DFT results

When triclinic CuO4W (space group P-1, no. 2) is calculated with DFT (PBEsol), the volume per atom is 11 Å³ per atom. When it is measured, the volume is 11.10 Å³/atom (diffraction). When Ba2YCu3O7 (space group Pmmm) is calculated with optB86b-vdW, the net magnetic moment μ is 0.0 μB/atom. We ran HSE06 hybrid DFT on half-Heusler NiSnTi and found that its calculated E_g^dir is 1.60 eV. We ran r²SCAN+D4 on AlB2-type NbB2 (space group P6/mmm) and found that its formation enthalpy is -0.8 eV atom⁻¹. In the lab, it shows a formation enthalpy of -0.8673 eV/atom. When Sr5Nb4O15 (space group P-3c1) is calculated with BLYP, the formation enthalpy is -3.1 eV atom⁻¹. We ran revTPSS on tetragonal CeC2 (space group I4/mmm) and found that its spin moment of cerium is 0.00 μB. In experiments on it, the ordered moment is 1.74 μB (for Ce, 5 K, neutron powder diffraction). When CsSbSe2 (space group P21/c, no. 14) is calculated with BLYP, the a-axis lattice constant is 8.850 Å, the unit cell dimension b is 10.618 Å, the c-axis lattice parameter is 7.704 Å and the ∠(a, c) is 101.67 deg. When B19 TiPd (space group Pmma) is calculated with RPBE, the net magnetic moment μ is 0.0 μB/atom. We ran DFT (PBE) on LuMnO3 (space group P63cm) and found that its C33 is 327 GPa, its C44 is 93.6 GPa and its C66 is 55.0 GPa. When hauerite (MnS2) (space group Pa-3, no. 205) is calculated with r²SCAN+D3 (remark: D3 may have made this false), the formation enthalpy is -0.8 eV atom⁻¹. Experiment gives it a formation enthalpy of -223.8 kJ/mol (hauerite, 298 K). We ran r2SCAN meta-GGA on Li2O (space group Fm-3m) and found that its formation enthalpy is -2.0 eV atom⁻¹. Experimentally, it has a formation enthalpy of -142.4 kcal/mol (fluorite type, 298 K). We ran r²SCAN0 on CSnTi2 MAX phase and found that its a-axis lattice constant is 3.133 Å and its c-axis lattice parameter is 13.730 Å. When it is measured, a = 3.163, c = 13.675 Å.